Simulation summary

With LAK, we obtain for ruthenium dioxide (RuO2) (P4_2/mnm) a volume of 11 Å³ per atom. Experiment gives RuO2 (P42/mnm) a volume of 10.45 Å³/atom (diffraction). Calculations on C26H28N4O2 (P21/c) with ωB97X yield a calculated band gap of 6.9 eV. Calculations on CdPb4S4Se (R3m) (ε_[11-20] = +2.25%, uniaxial) with DFT (PBEsol) yield a mean electron effective mass of 0.14 electron masses. With PBEsol0, we obtain for Bi2Se3 (P21/m) an onset of strong absorption (10 per μm) of 2.459 eV, a reflectance at 589 nm of 37.66 %, a refractive index at 589 nm of 4.178, an extinction coefficient at 589 nm of 0.005, a refractive index at 193 nm of 0.668 and an extinction coefficient at 193 nm of 1.824. With DFT-LDA, we obtain for A15 vanadium-gallium (Pm-3n) (FM state) (remark: doubtful) a largest spin moment on one atom of 0.000 μB. Calculations on In2GaPSb2 (I-4m2) with DFT-LDA yield a bulk modulus of 56 GPa. With r2SCAN meta-GGA, we obtain for La4Y3AlO12 (P-1) (-2.4% biaxial strain in the (100) plane) a calculated smallest direct gap of 4.842 eV. With HSE06 hybrid DFT, we obtain for Si5Ge4Sn (Imm2) (pressure: 4 GPa) a calculated smallest direct gap of 0.587 eV. With EV93, we obtain for Ta2Ag9Ni (I4/mmm) (I4/mmm-ordered, unlike-pair fraction 67%) a calculated band gap of 0.0 eV. With HSE06 hybrid DFT, we obtain for CrPt2 (Immm) (remark: not the ground state; doubtful) a calculated band gap of 0.0 eV. Calculations on HgGaCl4 (P-1) (ε_[100] = +1.2%, uniaxial) with HSE06+D3 yield a calculated smallest direct gap of 4.122 eV, an energy relative to the unstrained cell of 0.042 meV/atom and a uniaxial stress, positive in tension of 0.145 GPa. With r2SCAN meta-GGA, we obtain for Ni3AuS (Pm-3m) a density of 9.731 g/cm³, a mean distance to the nearest neighbour of 2.222 Å, a lattice constant a of 4.104 Å and a mean distance from the S site to its 6 nearest neighbours of 2.052 Å. With r2SCAN+D3(BJ), we obtain for WTiSSe3 (C2/m) a density of states within about 0.4 eV of the Fermi level of 0.498 states/eV per atom. Calculations on Cs2ReF6 (P-3m1) (+1.5% biaxial strain in the (0001) plane, other dimensions held) with OFR2 yield a largest spin moment on one atom of 2.509 μB. With r2SCAN-L, we obtain for CuSbSe (Pmn21) a density of states within about 0.2 eV of the Fermi level of 0.350 states/eV per atom. With DFT (PBEsol), we obtain for ScTi2NiO6 (R3) a formation energy of -2.7 eV per atom. Calculations on Pd6NiBi (P4/mmm) (ε_[001] = +1%, uniaxial) with DFT (PBEsol) yield a lattice constant a of 3.958 Å, a lattice constant c of 7.778 Å, a density of 12.35 g/cm³, a mean distance to the nearest neighbour of 2.708 Å, a shortest distance from Pd to its first shell of neighbours of 2.678 Å and a longest distance from Pd to its first shell of neighbours of 2.875 Å. With r2SCANh, we obtain for Ag2HgGeS4 (I-42m) a calculated smallest direct gap of 1.174 eV. With DD-RSH-CAM, we obtain for phosphoric acid (H3PO4) (Cm) (pressure: 4 GPa) a calculated band gap of 11.0 eV. With WC, we obtain for IrPd2NiSi4 (Pm) a calculated band gap of 0.0 eV. With r2SCAN meta-GGA, we obtain for SRO (SrRuO3) (Imma) (biaxially strained by +1% in the (010) plane) a volume of 12 Å³ per atom. As measured, unstrained SrRuO3 (Pnma) has a volume of 12.08 Å³/atom (diffraction). Calculations on Na3NbSe2Te2 (Fmm2) with HISS yield a calculated band gap of 1.7 eV. With N12, we obtain for chromium diarsenide (CrAs2) (Pnn2) (pressure: 2.5 GPa) a net magnetic moment of 0.0 μB per atom. With DFT (PBEsol), we obtain for Ru6AgCu (C2/m) (in the unit cell of Co6AgCu) a mean distance to the nearest neighbour of 2.480 Å and a mean distance from the Ru site to its 12 nearest neighbours of 2.522 Å. With HSEsol, we obtain for CoRuCu10 (Cm) (ordered Cm structure) a calculated band gap of 0.0 eV. Calculations on Ba2GaNbO6 (P4/mmm) (ε_[100] = -0.8%, uniaxial) with MACE-MPA-0 (machine-learned potential) yield an energy relative to the unstrained cell of 0.585 meV/atom and a uniaxial stress, positive in tension of -1.702 GPa. Calculations on Mg2Sc2Li (I4/mmm) (biaxially strained by +3% in the (100) plane) with r2SCAN meta-GGA yield a volume of 23 Å³ per atom. With DFT-LDA, we obtain for GaAl2P3 (P3m1) a calculated smallest direct gap of 1.967 eV. Calculations on In2AlP2As (P3m1) with GFN1-xTB (tight binding) yield a lowest optical phonon at the zone centre (negative if imaginary) of 19.45 cm⁻¹. With PET-OMat-S (machine-learned potential), we obtain for Pd5Ag2Se (I4mm) a bulk modulus of 111 GPa. Calculations on Ca2Au4Zn3Ga (P-4m2) with r2SCAN meta-GGA yield a volume of 20 Å³ per atom. With PBEsol+SOC, we obtain for SrCaFeGeO6 (P4_2/mmc) a net magnetic moment of 0.4 μB per atom.